At the r2SCAN level, Hf<sub>2</sub>RhGa<sub>2</sub> (space group No. 127) shows a computed band gap of 0.00 eV.
At the HSE06 level, Na<sub>2</sub>Ti(BO<sub>3</sub>)<sub>2</sub> (space group No. 12) shows a computed band gap of 4.11 eV.
According to r2SCAN+rVV10, Cs<sub>3</sub>VS<sub>4</sub> (space group No. 62) has a computed band gap of 2.11 eV.
As measured, BiCuOSe (P4/nmm) has a band gap of 0.82 eV (powder, infrared diffuse reflectance). At the HSE06 level, BiCuOSe (space group No. 129) shows a computed band gap of 1.13 eV.
According to HSE06, C<sub>4</sub>H<sub>8</sub>Cl<sub>2</sub>O<sub>2</sub>Sn (space group No. 14) has a computed band gap of 6.35 eV.
According to HSE06, ErCuSi (space group No. 194) (remark: 4f levels left out) has a computed band gap of 0.00 eV.
According to HSE06, LiTlDyCl<sub>5</sub> (space group No. 15) (remark: 4f levels left out) has a computed band gap of 5.27 eV.
At the r2SCAN level, Ba2MgGa4Ge3 (space group P-4m2) shows a computed band gap of 0.00 eV.
According to r2SCAN, Ba<sub>2</sub>PdAu (space group No. 123) has a computed band gap of 0.00 eV.
According to HSE06, ordered Ta<sub>0.5</sub>Nb<sub>0.5</sub>Se<sub>2</sub> (space group No. 12) has a computed band gap of 0.00 eV.
At the r2SCAN+U+rVV10 level, NaNiAl<sub>3</sub>Cl<sub>12</sub> (space group No. 14) shows a computed band gap of 3.45 eV.
At the HSE06 level, Mn<sub>5</sub>Se<sub>8</sub> (space group No. 164) shows a computed band gap of 0.00 eV.
At the HSE06 level, Ba<sub>6</sub>PN<sub>2</sub>F<sub>3</sub> (space group No. 12) shows a computed band gap of 1.86 eV.
According to r2SCAN+rVV10, NaAg<sub>2</sub>InBr<sub>6</sub> (space group No. 146) has a computed band gap of 1.70 eV.
According to HSE06, In<sub>3</sub>CrCl<sub>6</sub> (space group No. 167) has a computed band gap of 2.19 eV.
At the HSE06 level, KAgBiCl<sub>5</sub> (space group No. 15) shows a computed band gap of 3.89 eV.